PBE0@PBE gives Mg$_6$S$_5$Se [#156] (under biaxial strain of +2% in the (10$\bar{1}$0) plane, other dimensions fixed) a calculated electronic band gap of 4.19 eV.
PBE predicts that MgAg$_2$In [#225] has a unit-cell parameter a of 6.766 angstrom, a ρ of 7.611 g/cm3 and an average nearest-neighbor distance of 2.930 angstrom.
PBE+U predicts that NaLiFeF$_4$ [#74] has an E$_{form}$ of -2.86 eV atom⁻¹.
PBE gives SnGe$_2$N$_4$ [#6] (-2.25% strain applied along the [100] axis) a maximum distance from Sn to its first-shell neighbors of 2.053 angstrom and an average Poisson strain of 0.591 %.
LDA predicts that ordered Ga$_{0.5}$Al$_{0.5}$Sb [#156] (+1% strain applied along the [1$\bar{1}$00] axis) (remark: doubtful: the gap is so narrow that the bands may be crossed or inverted) has a calculated smallest direct gap of 0.091 eV.
PET-OMAD-S (machine-learned potential) gives an atomically thin sheet of GaSe an in-plane ⟨Y$_{2D}$⟩ of 65.39 N/m.
RPBE gives zinc-blende InSb [F-43m] a cell volume per atom of 37.9 Å³ per atom. As measured, it has a volume of 34.12 Å³/atom (diffraction).
PBEsol predicts that Ti$_4$Ru$_5$Ni [#123] (under biaxial strain of -1.5% in the (110) plane) has an ε$_{zz}$ (z normal to the (110) plane) of 1.219 %.
PET-MAD-S 1.6 (machine-learned potential) predicts that Hf$_3$NbTi$_2$C$_6$ [#12] has a cell volume per atom of 11.5 Å³ per atom.
PBE predicts that Ta$_2$Se$_5$ [#12] (remark: doubtful) has a near-Fermi-level density of states (DOS, window half-width ≈ 0.2 eV) of 0.129 states/eV per atom.
SCAN gives Si-II a near-Fermi-level density of states (DOS, window half-width ≈ 0.2 eV) of 0.336 states/eV per atom and a mean carrier speed at the Fermi energy of 13.19 10⁵ m/s.
MACE-MPA-0 (machine-learned potential) predicts that TiTa$_3$O$_8$ [#10] has a modulus of rigidity (Hill average) of 75.63 GPa and an isotropic Young's modulus in the Voigt–Reuss–Hill (VRH) scheme of 203.2 GPa.
Tersoff (force field) gives 4H-SiC [P63mc] (at 5 GPa) a cell volume per atom of 10.1 Å³ per atom. In the lab, SiC (R3m) at ambient pressure shows a volume of 10.36 Å³/atom (diffraction).
HSE06 gives Ge$_2$SbGaS$_5$ [#156] a calculated electronic band gap of 0.58 eV.
MACE-MPA-0 (machine-learned potential) predicts that zinc-blende ZnS has an energy relative to the P63mc phase of -1.24 meV per atom.
PBE predicts that Ruddlesden-Popper Sr3Fe2O6 [I4/mmm] (-1.2% biaxial strain in the (110) plane) has a net spin moment of 0.78 μB per atom.